First-principles data

Task: estimate the B1WC result for CsRbOsO2F4 (Cm).
Answer: calculated smallest direct gap 2.926 eV

Q: What does WC give for CsK3H4 (I4/mmm) (+2.4% biaxial strain in the (001) plane)?
A: The calculated smallest direct gap is 2.512 eV.

Task: estimate the HSE06 hybrid DFT result for Cu2CdSnSe3Te (Cm).
Answer: calculated smallest direct gap 0.677 eV and hole mass (harmonic mean over directions) 0.228 m_e

Task: estimate the revPBE0 result for ordered Cd0.5Mg0.5S0.5Te0.5 (Pmm2) ((100) biaxial strain, ε = -2.25%).
Answer: calculated smallest direct gap 2.477 eV

Q: What does rVV10 give for BiSbSSe2 (P3m1) (remark: doubtful: the gap is so narrow that the bands may be crossed or inverted)?
A: The calculated smallest direct gap is 0.111 eV.

Task: estimate the r²SCAN+SOC result for ordered In0.5Ga0.5P0.25Sb0.25As0.5 (Pm) (using the In2Al2PSbAs2 cell parameters) (remark: doubtful: the gap is so narrow that the bands may be crossed or inverted).
Answer: calculated smallest direct gap 0.119 eV

Task: estimate the r²SCAN+rVV10 result for lutetium tantalate (P2/c) (+2.4% [010] uniaxial strain).
Answer: calculated smallest direct gap 4.964 eV

Task: estimate the HSE06 hybrid DFT result for ordered In0.25Al0.75P0.25As0.75 (Pmm2) (pressurized to 4 GPa).
Answer: calculated smallest direct gap 1.984 eV

Task: estimate the revPBE0+SOC result for NaSc2BiO6 (R3) (pressurized to 16 GPa).
Answer: calculated smallest direct gap 4.691 eV

Task: estimate the HSE06 hybrid DFT result for chalcopyrite lithium indium diselenide.
Answer: calculated smallest direct gap 2.585 eV
When LiInSe2 (orthorhombic, Pna21) is measured, the band gap is 2.86 eV (direct).

Q: What does revPBE0 give for ordered Cd0.25Zn0.75Se0.5Te0.5 (Cm)?
A: The calculated smallest direct gap is 2.235 eV.

Task: estimate the GGA-PBEsol result for chalcopyrite BeSiN2 (I-42d) (at 5 GPa).
Answer: calculated smallest direct gap 3.402 eV

Task: estimate the HSE06 hybrid DFT result for Pb3ZnSTe2Se (Pm) (+2.4% axial strain along [001] at fixed cross-section).
Answer: calculated smallest direct gap 1.387 eV, energy relative to the unstrained cell 2.316 meV/atom and uniaxial stress, positive in tension 0.933 GPa

Q: What does rev-vdW-DF2 give for Au2TeS3 (Cc)?
A: The calculated smallest direct gap is 0.820 eV.

Task: estimate the HLE16 result for Cd2CuInS4 (I-42m) (using the Mg2CuInS4 cell parameters).
Answer: calculated smallest direct gap 1.788 eV

Q: What does r2SCAN meta-GGA give for ordered CdSn0.5Si0.5As2 (I-4)?
A: The calculated smallest direct gap is 0.524 eV.

Q: What does r2SCAN meta-GGA give for GaAl2N3 (P3m1) (-1% [0001] uniaxial strain)?
A: The calculated smallest direct gap is 3.626 eV.
Measurements on GaAl2N3 (alloy, P63mc) find a band gap of 4.87 eV (film, optical transmittance and reflectance).

Task: estimate the mBJ result for In2BP3 (I-4m2).
Answer: calculated smallest direct gap 1.022 eV

Q: What does r²SCAN+D3(BJ)-ATM give for CsNaPdH2 (I4mm) ((001) biaxial strain, ε = +0.75%)?
A: The calculated smallest direct gap is 1.169 eV.

Task: estimate the DFT-LDA result for Ga5P3As2 (Cm) (at 2 GPa).
Answer: calculated smallest direct gap 1.314 eV
When GaP0.6As0.4 (alloy, F-43m) is measured, the smallest direct gap is 2.16 eV (polycrystal, 1e+17 carriers per cm³, 300 K, electroreflectance).

Task: estimate the DD-r²SCANH+SOC result for ordered Mg0.5Zn0.5SiP2 (I-4) (using the CdZnSi2P4 cell parameters).
Answer: calculated smallest direct gap 2.224 eV

Task: estimate the r²SCANh result for CaMg3H4P4 (P2).
Answer: calculated smallest direct gap 2.523 eV

Task: estimate the MN15-L result for ordered Sn0.25Si0.75 (R3m) (+1.6% equibiaxial strain in (0001), other strain components zero).
Answer: calculated smallest direct gap 0.947 eV

Q: What does HSE06 hybrid DFT give for ordered In0.25Ga0.75P0.75Sb0.25 (P3m1) ((11-20) biaxial strain, ε = +1.6%)?
A: The calculated smallest direct gap is 0.233 eV, the energy relative to the unstrained cell is 6.082 meV/atom and the mean in-plane stress, positive in tension is 2.591 GPa.